Computed values

With DFT-r2SCAN, we obtain for MgHg$_{3}$S$_{4}$ (space group P$\bar{4}$3m) an atomic volume of 25.1 Å3/atom.
With DFT-r2SCAN, we obtain for SrMgAu$_{2}$Si$_{2}$ (space group P$\bar{3}$m1) an atomic volume of 20.3 Å3/atom.
Calculations on CO2 (space group P42/mnm) (at 6 GPa) with SevenNet-0+D3(BJ) (machine-learned potential) yield an atomic volume of 10.5 Å3/atom. As measured, CO2 (Pa-3) at ambient pressure has a volume of 14.82 Å³/atom (150 K, diffraction).
With vdW-DF, we obtain for BaSr$_{2}$MgO (space group P4/mmm) an atomic volume of 32.2 Å3/atom.